When WMoS2Te2 (space group P3m1) (+1.6% uniaxial strain along [1-100], other dimensions held) is calculated with rev-vdW-DF2, the energy relative to the unstrained cell is 2.684 meV/atom and the uniaxial stress, positive in tension is 2.614 GPa. We ran PBEsol on Li4Sr (space group P6_3/mmc) (+2.4% uniaxial strain along [0001]) and found that its density of states within about 0.4 eV of the Fermi level is 0.642 states/eV per atom. When β-CuBr (space group P63mc) is calculated with GW (G₀W₀@PBEsol), the calculated smallest direct gap is 1.275 eV. In experiments on CuBr (zincblende, F-43m), the band gap is 3.0 eV (direct, approximate). We ran GFN1-xTB (tight binding) on hcp Ti and found that its elastic constant C44 is 46.27 GPa, its Poisson's ratio (Hill average) is 0.339, its longitudinal speed of sound in a polycrystal is 7.263 km/s, its transverse speed of sound in a polycrystal is 3.584 km/s and its elastic Debye temperature is 455.2 K. In experiments on it, the C44 is 46.27 GPa (hcp, single crystal, 298 K), the Poisson's ratio is 0.31 (polycrystal, 298 K, typical value, isotropic), the longitudinal speed of sound is 6.07 km/s (polycrystal, 295 K), the transverse speed of sound is 3.12 km/s and the Debye temperature is 415 K (α, A3). We ran SCAN on CdCu3S2Se2 (space group P3m1) and found that its density of states within about 0.2 eV of the Fermi level is 0.730 states/eV per atom. We ran SevenNet-l3i5 (machine-learned potential) on InGaO3 (space group R3c) (+0.8% uniaxial strain along [11-20]) and found that its energy relative to the unstrained cell is 0.460 meV/atom and its uniaxial stress, positive in tension is 1.613 GPa. When orthorhombic GeS (space group Pnma) (+2.4% biaxial strain in the (100) plane) is calculated with HSE06@PBE, the calculated smallest direct gap is 2.157 eV. When unstrained GeS (Pnma) is measured, the smallest direct gap is 1.59 eV (single crystal, 295 K, photoreflectance). When MgCd2SnO4 (space group Amm2) is calculated with HSE06@PBE, the calculated band gap is 1.16 eV. When CoNi2B3 (space group Amm2) is calculated with PBE, the volume is 8.0 Å³/atom. When Zn2VAsO7 (space group C2/m) (C2/m order with 100% unlike pairs) is calculated with PBE+U (remark: doubtful), the hole mass (harmonic mean over directions) is 2.061 m_e. We ran RPBE on Cu (space group Fm-3m) and found that its bulk modulus is 123 GPa. In experiments on it, the bulk modulus is 135.3 GPa (single crystal, from literature single-crystal elastic constants). We ran PET-OMat-S (machine-learned potential) on Ta2TiVO8 (space group Imm2) and found that its lowest optical phonon at the zone centre (negative if imaginary) is 71.28 cm⁻¹. When GaInSb2 (space group P3m1) is calculated with PET-OMat-S (machine-learned potential), the shear modulus (Hill average) is 20.90 GPa, the Young's modulus (Hill average) is 53.17 GPa, the elastic constant C11 is 68.31 GPa, the elastic constant C12 is 27.70 GPa, the elastic constant C13 is 19.07 GPa and the elastic constant C33 is 81.37 GPa. We ran rigid-ion Morse (force field) on MgZnO2 (space group P3m1) (-1.6% uniaxial strain along [11-20]) and found that its energy relative to the unstrained cell is 0.903 meV/atom and its uniaxial stress, positive in tension is -1.546 GPa. When PdCu5Sn2 (space group Pmm2) is calculated with PBE, the density is 9.186 g/cm³, the mean distance to the nearest neighbour is 2.674 Å, the lattice constant a is 4.406 Å, the lattice constant b is 5.591 Å, the lattice constant c is 4.854 Å and the mean distance from the Cu site to its 12 nearest neighbours is 2.756 Å. We ran LDA on TiSiO4 (space group P-6m2) (+0.5% uniaxial strain along [11-20]) and found that its energy relative to the unstrained cell is 0.120 meV/atom and its uniaxial stress, positive in tension is 0.381 GPa. When Mg2CdZnO4 (space group R3m) (at 1.5 GPa) is calculated with PBE, the change in volume is -0.998 %. We ran LDA on Hf2ZrNbO8 (space group Pmm2) and found that its density is 8.842 g/cm³, its mean distance to the nearest neighbour is 2.053 Å, its lattice constant a is 3.532 Å, its lattice constant b is 3.532 Å, its lattice constant c is 10.07 Å and its mean distance from the Nb site to its 4 nearest neighbours is 2.035 Å. When InAsS2 (space group P-6m2) is calculated with SCAN, the volume is 22.7 Å³/atom. When La2CoSnO6 (space group Fm-3m) is calculated with r2SCAN (remark: doubtful: it includes the strain energy of another functional's geometry), the formation energy is -2.50 eV/atom. We ran PBEsol on TiCr3N4 (space group Pm-3m) (remark: not the ground state; doubtful) and found that its bulk modulus is 270 GPa. We ran PBE on MgCdZnSe3 (space group P3m1) and found that its mean electron effective mass is 0.11 m_e. We ran PBEsol on Ba4As3 (space group I-43d) (-4.5% uniaxial strain along [001], other dimensions held) and found that its density of states within about 0.4 eV of the Fermi level is 0.633 states/eV per atom, its energy relative to the unstrained cell is 16.24 meV/atom and its uniaxial stress, positive in tension is -3.439 GPa. We ran MACE-MPA-0 (machine-learned potential) on Mn2AlP2 (space group Cmmm) (remark: doubtful: it relaxed to a cell whose proportions differ from the given one's by over 8%; without LO-TO splitting) and found that its highest zone-center phonon frequency is 302 cm-1.